DFT results

orthorhombic Au2BaSiS4 (space group I222) | r2SCAN+rVV10 | formation energy -1.0 eV per atom
rhombohedral Sc3As2 (space group R-3) | r²SCAN | formation energy -1.3 eV per atom
rhombohedral AsBr3Cl14 (space group R3) | r2SCAN+D4 | formation energy -0.3 eV per atom
orthorhombic Na4SiO4 (space group Fddd) | r²SCAN | formation energy -2.3 eV per atom; vs experiment: Na4SiO4 (P-1): formation enthalpy = -2100 kJ/mol (298 K, Kubaschewski's thermochemical tables)
monoclinic PaRb2F7 (space group C2/c) | r²SCAN | formation energy -3.8 eV per atom
orthorhombic RuSnS (space group Pmn21) | r²SCAN | formation energy -0.4 eV per atom
Y2Pt3Si (space group Cmce) | r²SCAN | formation energy -1.2 eV per atom
rhombohedral MoWMg6O12 (space group R-3) | r²SCAN | formation energy -2.7 eV per atom